Simulation summary

GLLB-SC run on alpha-alumina (R-3c, #167), -2.4% biaxial strain in the (0001) plane finished: computed VBM–CBM gap = 9.81 eV; vs expt.: unstrained Al2O3 (R-3c): band gap 8.8 eV
DFT (PBEsol) run on CsCl-type AuLi (remark: doubtful) finished: average vF = 8.984 10⁵ m/s
DFT (PBE) run on tantalum vanadium nitride (TaVN₂) (P4/mmm, #123), at 5 GPa finished: DOS near EF (about ±0.2 eV) = 0.743 states/eV per atom, average vF = 4.826 10⁵ m/s
PET-OMat-S (machine-learned potential) run on silver scandium sulfide (AgSc₂S₄) (I4/mmm, #139) finished: V/N = 21.8 A^3/atom
LAK run on gallium aluminum nitride (GaAlN₂) (P-6m2, #187) finished: V/N = 10.7 A^3/atom
DFT (PBE) run on intermetallic PtFeCo₃Ni₃ (P4mm, #99), -1.5% biaxial strain in the (001) plane, other dimensions held finished: computed VBM–CBM gap = 0.00 eV
SCAN run on tin lead silicide (Sn₂PbSi₅) (P-42m, #111) finished: V/N = 25.5 A^3/atom
DFT (PBEsol) run on indium gallium aluminum arsenide (InGa₃Al₃As₇) (Cm, #8) finished: formation energy from the elements = -0.34 eV per atom